When cubic MnCd3O4 (Pm-3m) is calculated with PET-OMat-S (machine-learned potential) (remark: not the ground state; without LO-TO splitting), the top zone-centre optical mode is 389 cm^-1.
We ran MACE-MPA-0 (machine-learned potential) on In3BN4 (P3m1) (remark: without LO-TO splitting) and found that its top zone-centre optical mode is 1068 cm^-1.
Measurements on unstrained SiC (3-layer polytype, F-43m) find a highest zone-centre phonon of 795 cm⁻¹ (Raman). We ran DFT (PBEsol) on rock-salt silicon carbide (Fm-3m) (+1% biaxial strain in the (001) plane) (remark: without LO-TO splitting) and found that its top zone-centre optical mode is 478 cm^-1.
When trigonal MgZn5STe5 (P3m1) is calculated with PET-MAD-S 1.6 (machine-learned potential) (remark: without LO-TO splitting), the top zone-centre optical mode is 316 cm^-1.
We ran SevenNet-l3i5 (machine-learned potential) on rock-salt TiN (Fm-3m) (+3.6% biaxial strain in the (001) plane) (remark: without LO-TO splitting) and found that its top zone-centre optical mode is 540 cm^-1.
We ran PBE+D3(BJ) on hexagonal Ga2TeSe (P-6m2) (remark: without LO-TO splitting) and found that its top zone-centre optical mode is 297 cm^-1.
When orthorhombic NbAlCoNi (Pmmm) is calculated with PET-OMat-S (machine-learned potential) (remark: without LO-TO splitting), the top zone-centre optical mode is 294 cm^-1.
We ran DFT (PBEsol) on tetragonal Ba2SnTiO6 (P4/mmm) (on the lattice of Pb2SnTiO6) (remark: without LO-TO splitting) and found that its top zone-centre optical mode is 752 cm^-1.
We ran DFT (PBEsol) on rhombohedral cesium dichloroiodide (R-3m) (+3% shear strain between [0001] and [1-100]) (remark: without LO-TO splitting) and found that its top zone-centre optical mode is 264 cm^-1.
We ran DFT (r2SCAN) on half-Heusler ScAuSn (+3% uniaxial strain along [001]) (remark: without LO-TO splitting) and found that its top zone-centre optical mode is 207 cm^-1.
When rhombohedral magnesium germanium nitride (R3m) (at 5 GPa) is calculated with DFT (PBE) (remark: without LO-TO splitting), the top zone-centre optical mode is 819 cm^-1.
When HfZr (P-6m2) (-1.5% biaxial strain in the (0001) plane) is calculated with DFT (PBEsol) (remark: without LO-TO splitting), the top zone-centre optical mode is 139 cm^-1.